DFT results

| formula | symmetry | case | method | result | measured |
|---|---|---|---|---|---|
| SnGe₂TeS₂Se₃ | - | atomically thin sheet | DFT (PBE) | density of states within about 0.2 eV of the Fermi level 0.272 states/eV per atom | - |
| NbMoN₂ | P3̄m1 | under +4.5% shear between [11̄00] and [0001] | TPSS | density of states within about 0.2 eV of the Fermi level 0.390 states/eV per atom | - |
| Pt2Ge | P63/mmc | - | TPSS | density of states within about 0.2 eV of the Fermi level 0.533 states/eV per atom | - |
| Te | C2/m | - | DFT-LDA | density of states within about 0.2 eV of the Fermi level 0.518 states/eV per atom; shear modulus (Hill average) 10.66 GPa; Young's modulus (Hill average) 30.21 GPa; Poisson's ratio (Hill average) 0.417; longitudinal speed of sound in a polycrystal 3.334 km/s; transverse speed of sound in a polycrystal 1.257 km/s | Te (P3121): Young's modulus = 39 GPa; Te (P3221): transverse speed of sound = 1.41 km/s (polycrystal, 98% dense, ultrasonic pulse-echo); Te (hexagonal, P3121): Poisson's ratio = 0.33, longitudinal speed of sound = 2610 m/s (293 K); Te (trigonal, P3121): shear modulus = 16 GPa |